Pd6InBi11 (Cm) by r²SCAN => atomic volume 25.4 Å^3/atom
Pd2GaAlOs4As4Te6 (P-1) by r²SCAN+rVV10 => atomic volume 20.2 Å^3/atom
Pb4La2SnTe9 (C2/m) by r²SCAN+rVV10 => atomic volume 36.1 Å^3/atom
tetragonal Ta₃Au (#129) by revTPSS => atomic volume 17.4 Å^3/atom [expt.: Ta3Au (Pm-3n): volume 17.78 Å³/atom (diffraction)]
Sn2O (Ibam) by r²SCAN => atomic volume 20.3 Å^3/atom
trigonal Mg₅O₄(OH)F (#164) by r²SCAN+rVV10 => atomic volume 9.3 Å^3/atom
MnFe3Co4 (Im-3m) by r²SCAN => atomic volume 11.5 Å^3/atom
ScBO (R-3m) by r²SCAN+rVV10 => atomic volume 10.8 Å^3/atom
triclinic Ta₃Sb₅O₁₆ (#1) by r²SCAN => atomic volume 13.8 Å^3/atom
orthorhombic UPt₆Ga (#65) by r²SCAN => atomic volume 16.5 Å^3/atom
trigonal Ca₂Hg₃CdO₆ (#164) by r²SCAN => atomic volume 17.0 Å^3/atom
Co3Rh2Pd4 (Cm) by r²SCAN => atomic volume 13.6 Å^3/atom
rhombohedral MgTiN₂ (#166) by HSE => atomic volume 9.7 Å^3/atom
orthorhombic GaAl₂Sb₃ (#44) by r²SCAN+rVV10 => atomic volume 28.9 Å^3/atom
tetragonal YFe₅As (#129) by r²SCAN => atomic volume 14.9 Å^3/atom
trigonal In₂₀Sn₃N₂₄ (#157) by r²SCAN => atomic volume 15.8 Å^3/atom
tetragonal Ag₃GeTe₄ (#121) by r²SCAN+rVV10 => atomic volume 30.5 Å^3/atom
FeB4 (Pnnm) by r²SCAN => atomic volume 7.1 Å^3/atom [expt.: volume 7.28 Å³/atom (diffraction)]
CuInSnS₄ thiospinel (#74) by r²SCAN => atomic volume 20.8 Å^3/atom
tetragonal Ba₁₂TiO₈(O₂)₆ (#129) by r²SCAN => atomic volume 17.6 Å^3/atom
triclinic Bi₂CrV₂WO₁₄ (#2) by r²SCAN+rVV10 => atomic volume 12.6 Å^3/atom
orthorhombic Hf₂NbWC₄ (#59) by r²SCAN => atomic volume 11.5 Å^3/atom
cubic Ba₃SrIn₂Ta₂O₁₂ (#224) by r²SCAN => atomic volume 14.2 Å^3/atom
rhombohedral GaTe (#160) by HSE06+D3 => atomic volume 28.7 Å^3/atom [expt.: GaTe (C2/m): volume 29.94 Å³/atom (diffraction)]
LiNb7O12 (P21/c) by r²SCAN => atomic volume 12.6 Å^3/atom
triclinic KZn₇Pd₇NbF₄₈ (#1) by r²SCAN0 => atomic volume 12.5 Å^3/atom
rhombohedral Ca₃MoO₆ (#167) by r²SCAN => atomic volume 13.5 Å^3/atom
orthorhombic HfPtB (#47) by r²SCAN => atomic volume 13.5 Å^3/atom
orthorhombic CaPtGa₂ (#63) by r²SCAN => atomic volume 19.1 Å^3/atom
orthorhombic Sc₂Fe₂RuAl (#63) by r²SCAN => atomic volume 15.7 Å^3/atom
EuO (Fm-3m) by r²SCAN => atomic volume 16.1 Å^3/atom [expt.: volume 17.01 Å³/atom (diffraction)]
orthorhombic Pd₂Cu₃Hg₂ (#65) by r²SCAN => atomic volume 15.5 Å^3/atom